{"compound": "monoclinic zirconia", "space_group": "P2₁/c", "system": "Ru_Zr, 25% Ru", "method": "OFR2", "net spin magnetic moment per cell [Bohr magnetons]": 2, "maximum spin magnetic moment on a single atom [Bohr magnetons]": 1.441}
{"compound": "(100) CdHgSSe surface", "space_group": "Pmn2₁", "system": "4.2 Å film", "method": "r2SCAN meta-GGA", "VBM depth below vacuum [eV]": 6.00}
{"compound": "Ta₂PtAl₃", "space_group": "P6₃/mmc", "method": "PET-OMat-S (machine-learned potential)", "V/N [Å³/atom]": 15.6}
{"compound": "Nb₃V₂C₂N₃", "space_group": "P3m1", "system": "Mo_Nb (site 1 of 3), 1 in 12", "method": "DFT (PBEsol)", "substitutional energy [eV]": 0.16}
{"compound": "FeAl₆Si₂", "space_group": "P6̄2m", "method": "DFT-LDA", "near-Fermi-level density of states (DOS, window half-width ≈ 0.4 eV) [states/eV per atom]": 0.368}
{"compound": "Au₂Ag₃Zn₆", "space_group": "C2/m", "method": "r2SCAN meta-GGA", "cell length a [angstrom]": 12.70, "b [angstrom]": 2.827, "unit-cell parameter c [angstrom]": 10.24, "crystal density [g/cm³]": 10.16, "mean distance to the closest neighbouring atom [angstrom]": 2.626, "conventional unit-cell parameter β [degrees]": 99.64}
{"compound": "Cd₃Hg₂Se₂Te₃", "space_group": "Cm", "system": "In_Cd (next to 4 Te), 1 in 9", "method": "HSE06 hybrid DFT", "computed highest occupied to lowest unoccupied eigenvalue gap [eV]": 0.000}
{"compound": "SnGe₅N₈", "space_group": "I4̄", "system": "V_N⁰ (next to 3 Ge), 28-atom cell", "method": "r2SCAN meta-GGA", "average outward breathing displacement of the defect's nearest neighbours [angstrom]": -0.046, "largest displacement of a host atom [angstrom]": 0.159}
{"compound": "Ta₂RuNi₅", "space_group": "Cmmm", "method": "r2SCAN meta-GGA", "near-Fermi-level density of states (DOS, window half-width ≈ 0.4 eV) [states/eV per atom]": 0.484, "G_Hill [GPa]": 120.1, "Hill Young's modulus E_H [GPa]": 310.5, "ν_H": 0.293, "polycrystalline longitudinal sound velocity [km/s]": 5.703, "speed of sound (shear waves, polycrystal) [km/s]": 3.086}
{"compound": "NbRhCo4", "space_group": "F-43m", "system": "neutral Rh-on-Nb antisite, 24-atom cell", "method": "r2SCAN meta-GGA", "near-Fermi-level density of states (DOS, window half-width ≈ 0.4 eV) [states/eV per atom]": 0.937, "spin polarisation of the electronic states near the Fermi level [%]": -53.16, "net spin magnetic moment per cell [Bohr magnetons]": 28.9, "maximum spin magnetic moment on a single atom [Bohr magnetons]": 1.808}
{"compound": "Sr₆Pt₂Pd", "space_group": "P3̄1m", "method": "DFT (PBEsol)", "incompressibility [GPa]": 30}
{"compound": "(110) CaInAs surface", "space_group": "P4/nmm", "system": "11.7 Å film", "method": "HSE12", "computed VBM–CBM gap [eV]": 0.00}
{"compound": "(112̄0) ScIn₃GaN₅ surface", "space_group": "R3m", "system": "6.9 Å film", "method": "HSE06 hybrid DFT", "surface energy σ [J m⁻²]": 1.44}
{"compound": "MgRh₃B", "space_group": "Pm3̄m", "method": "HSE06 hybrid DFT", "ΔH_f [eV per atom]": -0.55}
{"compound": "ZnVO₃", "space_group": "Cmcm", "method": "HSE06 hybrid DFT", "computed VBM–CBM gap [eV]": 3.71}
{"compound": "Zr₄NbN₅", "space_group": "R3̄m", "system": "V_N⁰ (site 3 of 3), 30-atom cell, from the pure elements", "method": "DFT (PBEsol)", "defect formation enthalpy ΔH_f [eV]": 3.42}
{"compound": "(110) chalcopyrite copper gallium diselenide surface", "system": "5.9 Å film", "method": "LDA+U", "computed smallest direct gap [eV]": 1.055, "expt.": "bulk CuGaSe2 (I-42d): band gap = 1.7 eV (experimental value quoted from Samanta)"}
{"compound": "Ba₂PtAuAl₄", "system": "slab cut parallel to the (010) plane, about 8 Å thick (on the ordered crystal's own axes), with In for the outermost Al", "method": "DFT (PBEsol)", "electron work function [eV]": 3.70}
{"compound": "Mn₅FeNi₄", "space_group": "P4/m", "system": "Mn_Ni⁰, 30-atom cell", "method": "HSE06 hybrid DFT", "remark": "doubtful: the cells may differ in a second way, such as a distortion that only some of them made, so their differences needn't come from the stated change", "near-Fermi-level density of states (DOS, window half-width ≈ 0.4 eV) [states/eV per atom]": 0.136, "spin polarisation of the electronic states near the Fermi level [%]": 72.11}
{"compound": "(001) BiGaO₃ surface", "space_group": "Pcca", "system": "5.0 Å film", "method": "r2SCAN meta-GGA", "EA [eV]": 2.57}
{"compound": "SnC₂N₂S₂", "space_group": "P1̄", "method": "r²SCAN+rVV10", "cell length a [angstrom]": 4.818, "b [angstrom]": 5.679, "unit-cell parameter c [angstrom]": 10.24, "expt.": "a = 4.879, b = 5.669, c = 10.184 Å (single crystal, 143 K, single-crystal X-ray diffraction, on the paper's own axes)"}
{"compound": "(001) IrAsTe surface", "space_group": "P2₁3", "system": "9.2 Å film", "method": "mBEEF", "VBM depth below vacuum [eV]": 5.12}
{"compound": "(110) Rb₂TeO₂F₄ surface", "space_group": "C2/m", "system": "15.6 Å film", "method": "HISS", "EA [eV]": 1.47}
{"compound": "Sc₇CBr₁₂", "space_group": "R3", "system": "S_Br (site 3 of 4), 1 in 24", "method": "r2SCAN meta-GGA", "near-Fermi-level density of states (DOS, window half-width ≈ 0.4 eV) [states/eV per atom]": 0.412}